crystal, symmetry, system, experiment, theory, remark, result
aluminum niobate (AlNbO4), P2/c, "(001) slab, 7.3 Å film", -, TASK, -, ionization energy 6.72 eV
barium zincate (BaZnO2), Pna2_1, "(100) slab, 15.8 Å film", -, GGA-PBEsol, -, electron affinity 0.92 eV
Pd5Ge, C2/m, -, -, SOGGA, doubtful: it includes the strain energy of another functional's geometry, energy of formation -0.34 eV/atom
Pt5InBi, P4/mmm, -, -, r2SCAN meta-GGA, -, density of states within about 0.4 eV of the Fermi level 0.362 states/eV per atom
HfZrTaSi6, P2, "neutral Hf on the Ta site, 36-atom cell", -, r2SCAN meta-GGA, -, mean outward shift of the defect site's first shell of neighbours 0.034 Å; largest shift of a host atom 0.043 Å
Cu3AsS4, P-43m, "Si substituting for As, 1 in 4", -, DFT-LDA, -, density of states within about 0.4 eV of the Fermi level 0.442 states/eV per atom
(10-10)-oriented Rb2AgCoCl6 surface, P-3m1, 11.8 Å film, -, WC, -, surface energy 0.15 J/m2
Au2Ag7InSn2, Amm2, "neutral Ag on the Au site, 36-atom cell", -, TPSS, -, density of states within about 0.4 eV of the Fermi level 0.308 states/eV per atom
SnGe3Si2N8, C2/m, "neutral Ge vacancy (6-fold site), 28-atom cell", -, GGA-PBEsol, "doubtful: the moment doesn't fit the electron count, so bands are partly filled on this k-mesh", net spin moment of the cell 2.534 μB; largest spin moment on one atom 0.365 μB
CaYAuAg, F-43m, "(110) surface, 7.6 Å film", -, r2SCAN meta-GGA, -, mean distance to the nearest neighbour 3.009 Å; distance between the film's outermost nuclei 5.466 Å; shortest distance between two atoms 2.887 Å
Co2Ge, P4/nmm, "(001) surface, 17.5 Å film", -, SevenNet-l3i5 (machine-learned potential), -, surface energy 1.19 J/m2
MoPO4, Cmcm, "neutral interstitial Mo, 48-atom cell", -, SCAN, not the ground state; doubtful, calculated widest gap near the Fermi level 0.423 eV; calculated gap between filled and empty levels 0.139 eV
(110)-oriented Y2CoAg surface, P4/mmm, 4.7 Å film, -, GGA-PBEsol, -, work function 2.89 eV
ordered Hf0.6Zr0.4Se1.2Te0.8, P3m1, "neutral Se on the Te site (site 1 of 4), 45-atom cell, from the pure elements", -, optB88-vdW, -, defect formation energy -0.88 eV
(111)-oriented Ti6Ga2O surface, Fm-3m, 4.6 Å film, -, HSE06 hybrid DFT, doubtful: it includes the strain energy of another functional's geometry, surface energy 2.39 J/m2
(100)-oriented Bi2Se2Te surface, Immm, 10.6 Å film, -, GGA-PBEsol, -, ionization energy 5.08 eV
V2Se, P4/nmm, "I replacing Se, 1 in 8", -, rev-vdW-DF2, doubtful: it includes the strain energy of another functional's geometry, substitution energy 1.44 eV
(110)-oriented Ti2Nb3N5 surface, I4/mmm, 6.5 Å film, -, HSEsol, -, density of states within about 0.2 eV of the Fermi level 0.404 states/eV per atom
LaAsS, Pnma, "neutral La vacancy, 48-atom cell", -, r2SCAN meta-GGA, -, mean outward shift of the defect site's first shell of neighbours 0.027 Å; largest shift of a host atom 0.621 Å
KRbCl4F2, P4/mmm, -, -, DFT-LDA, doubtful: it includes the strain energy of another functional's geometry, energy of mixing from RbCl2F and KCl2F in the P4/mmm structure 4.042 meV/atom
Sc2Ni4Pt4ZnAu, Pmm2, -, -, r2SCAN meta-GGA, -, density of states within about 0.4 eV of the Fermi level 0.659 states/eV per atom; energy of mixing from ScNi2Pt2Au and ScNi2Pt2Zn in the Imm2 structure -7.538 meV/atom
wurtzite zinc telluride, -, "Sc replacing Zn, 1 in 18", "ZnTe (P63mc): band gap 2.3 eV (nanostructure, micro-photoluminescence of single nanowires at room temperature)", HSE06 hybrid DFT, -, calculated widest gap near the Fermi level 1.975 eV; calculated gap between filled and empty levels 0.081 eV; largest spin moment on one atom 0.640 μB
Pt4Au, -, "slab model of the (101) surface, about 10 Å thick ({531} on the underlying cubic axes), with Ni for the outermost Pt", -, HSE06 hybrid DFT, doubtful, work function 4.70 eV
titanium trialuminide (TiAl3), I4/mmm, "Nb replacing Ti (site 2 of 2), 25% Nb", -, GGA-PBEsol, -, density of states within about 0.4 eV of the Fermi level 0.324 states/eV per atom
manganese disulfide (MnS2), -, 2D sheet, -, r2SCAN meta-GGA, -, electron affinity 5.40 eV
H4CrO2Cl2, C2/m, "S substituting for O, 1 in 6", -, GGA-PBEsol, not the ground state; doubtful: the cell's symmetry or starting geometry may have kept it from a lower structure, lattice constant a 7.793 Å; lattice constant b 8.616 Å; lattice constant c 3.840 Å; change in volume per atom 4.840 %
ordered MoTe1.25Se0.5S0.25, -, 2D sheet, -, WC, doubtful, electron affinity 3.77 eV
Bi5SbSe3Te6, Cm, -, -, DFT-LDA, -, calculated band gap 0.25 eV
(010)-oriented Fr2N2Br surface, C2/m, 9.9 Å film, -, GGA-PBEsol, -, calculated band gap 0.00 eV
Co2B, I4/mcm, "Mo substituting for Co, 1 in 16", -, PBEsol+DMFT, -, largest lasting moment of a d shell in the paramagnet 0.585 μB; largest instantaneous moment of a d shell 1.733 μB
(100)-oriented BaCaPb surface, P4/nmm, 10.5 Å film, -, HSE06 hybrid DFT, -, calculated smallest direct gap 0.436 eV
(100)-oriented MgTl2SiTe4 surface, I-42m, 4.2 Å film, -, GGA-PBEsol, -, ionization energy 5.27 eV